Simulation summary

GeAs2 (Pbam, #55) | r2SCAN+D4 | bulk modulus B0: 26 GPa
RbScS2O8(10-13) surface (P-3m1, #164) | r2SCAN+rVV10 (remark: perhaps lowered by a distortion) | surface energy: 0.5 J/m²
Zr3SiO8 (I-42m, #121) | r2SCAN+rVV10 | bulk modulus B0: 233 GPa
Dy4CaBaO8 (Pmc21, #26) | PBE0 (remark: 4f levels left out) | calculated smallest valence-to-conduction band separation at the same k-point: 5.68 eV | calculated SOC-corrected band gap: 5.67 eV
CaNiN (P42/mmc) | r2SCAN+DMFT at 600 K with no U on the anions | conductivity spectral weight from 0 to 0.5 eV in DMFT, normalised to its band-theory value: 84 % | visible light transmittance of a 10 nm metal film (DMFT): 68 % | α_sol (flat surface, DMFT): 58.6 % | DMFT absorption coefficient at 5000 nm: 36.0 per μm | reflectivity at 5000 nm (DMFT): 77 % | calculated paramagnetic-state gap in the dynamical mean-field theory calculation of optical properties: 0.0 eV
AlZnTa (Cmcm, #63) | r²SCAN | ΔEf: -0.3 eV/atom
orthorhombic MgGeN2 (Pna21) | r²SCAN | κL along the highest-κ direction at 300 K (r2SCAN, BTE): 67.66 W m⁻¹ K⁻¹
Zn3Mg2Sr (P6/mmm, #191) | r²SCAN | magnetic moment: 0.0 μ_B/atom
ZnCu2GeTeSe3 (Cm, #8) | r²SCAN | crystal density: 5.67 g/cm^3 | ΔE vs. competing phases: 29 meV per atom | cohesion energy: 3.24 eV/atom
Mg3ReH7 (P63/mmc) | DD-r2SCANH with spin-orbit coupling | DD-r²SCANH direct–fundamental gap difference Eg,dir − Eg: 0.05 eV
elpasolite BiAgCs2Br6 | r2SCAN+rVV10 | DOS effective mass of electrons mde: 0.75 m₀ | hole DOS mass: 1.09 m₀ | minimum CB to CB+1 separation ΔE_min around the CBM: 2.06 eV | lightest principal electron mass: 0.30 m₀ | largest principal value of the conduction-band effective mass tensor: 0.30 m₀ | abs(Ec↑ − Ec↓): 0.00 eV
NaLa6OsI12 (R-3), temperature: 300, mass of: Na, mass: 133.0 | Boltzmann equation in r2SCAN, with Na's mass set to 133 (remark: without scattering by spins) | κl,avg (300 K, BTE, r2SCAN, mass of one element modified): 0.45 W m⁻¹ K⁻¹ | r2SCAN Boltzmann-transport lattice thermal conductivity κl along the best-conducting direction at 300 K after mass substitution on one element: 0.46 W m⁻¹ K⁻¹ | lattice thermal conductivity along the least conductive direction at 300 K (BTE, r2SCAN, one element's atomic mass modified): 0.44 W m⁻¹ K⁻¹ | lattice thermal conductivity anisotropy κ_max/κ_min at 300 K with one element's mass changed (BTE, r2SCAN): 1.06 | κ_lat (avg., isotopically pure, 300 K, r2SCAN-BTE, mass of one element modified): 0.45 W m⁻¹ K⁻¹ | κph,a (300 K, r2SCAN BTE, modified mass for one atomic species): 0.46 W m⁻¹ K⁻¹
ZnCa5O6 (C2/m, #12) | G0W0 with spin-orbit coupling | calculated band gap: 5.8 eV
Pd4SrSi2 (Cmmm, #65) | r²SCAN | crystal density: 7.75 g/cm^3 | ΔE vs. competing phases: 86 meV per atom | cohesion energy: 4.60 eV/atom | electronic DOS g(EF): 0.52 per eV per atom
Al3AuTa2 (P63/mmc, #194) | r2SCAN, from the Fermi surface | average plasma frequency: 2.68 eV
Zr4N5(100) surface (I4/m, #87) | r²SCAN | surface energy: 1.5 J/m²
Nb4TaC4 (I4/m, #87) | r2SCAN+rVV10, for the best-conducting or the mean polarisation (remark: above a zero of ε1 at 0.81 eV that is too damped to count) | energy of the lowest-lying plasmon mode for the most conducting or the mean polarization: 22.95 eV
Nb2Se3 (P21/m, #11) | r2SCAN+rVV10 | volume per atom: 20 Å³ per atom; vs measured: volume = 20.02 Å³/atom (diffraction)
LiI (P63/mmc, #194) | r2SCAN+rVV10 | magnetic moment: 0.0 μ_B/atom
Cu3Ca2 (Cmcm, #63) | r²SCAN | shear elastic modulus: 22 GPa | elastic modulus: 57 GPa
In2Sc6O (Fm-3m, #225) | r²SCAN | ΔEf: -1.0 eV/atom
Rb3TeSe2 (P-62m, #189) | G0W0 with spin-orbit coupling | calculated band gap: 2.2 eV
Ti3Mo13 (C2/m) | r2SCAN+rVV10, for the best-conducting or the mean polarisation (remark: above a zero of ε1 at 2.17 eV that is too damped to count) | energy of the lowest-lying plasmon mode for the most conducting or the mean polarization: 11.20 eV
SnLi2S3 (C2/c, #15) | AMSET without the carriers' screening of phonons (r2SCAN's bands fitted to HSE06's, with spin-orbit coupling) | hole mobility at 600 K (AMSET): 3 cm2/V·s | peak thermoelectric power factor (PF) for holes calculated with AMSET at 600 K: 9.2 μW/(cm K²) | S (AMSET, p = 10¹⁹ cm⁻³, T = 600 K): 536 uV/K | peak p-type ZT at 600 K with an assumed lattice thermal conductivity: 0.45 | hole drift mobility along the second-best axis at T = 600 K from AMSET: 4 cm2/V·s | intrinsic hole–polar-phonon scattering rate at 600 K: 427.2 per ps